formula; symmetry; case; method; remark; result; expt.
CNbSnZr; P3̄m1; -; GGA-PBEsol; -; formation energy -0.71 eV/atom; -
Fe₂GaV; P4/mmm; in the unit cell of VGaRu₂; r2SCAN meta-GGA; doubtful; "⟨d_NN⟩ 2.589 Å; mean distance between the iron site and the 8 closest atoms 2.589 Å"; -
MgO₆Zn₅; P3̄m1; -; GGA-PBEsol; -; mean atomic volume 9.6 Å3/atom; -
Al₂NbRh; P4/mmm; -; r2SCAN meta-GGA; -; "basal-plane resistivity due to electron-phonon scattering at room temperature 10.74 μΩ cm; phonon-limited electrical resistivity ρ_c at room temperature 15.10 μΩ cm; λ_ep 0.247; electron mean free path (EMFP) at room temperature 13.78 nm"; -
YAlO3; Pnma; -1.2% uniaxial strain along [100]; SevenNet-l3i5 (machine-learned potential); -; mean atomic volume 10.4 Å3/atom; unstrained YAlO3 (P63/mmc): volume = 12.34 Å³/atom (diffraction)
Au₂PtZn; Cmm2; -; BEEF-vdW; -; mean atomic volume 16.9 Å3/atom; -
CaZnGeH; P4/nmm; -; r2SCAN meta-GGA; -; density of states within about 0.2 eV of the Fermi energy 0.272 states/eV per atom; -
Ga₂LaNi₄Y; P6̄m2; -; SevenNet-l3i5 (machine-learned potential); -; mean atomic volume 17.5 Å3/atom; -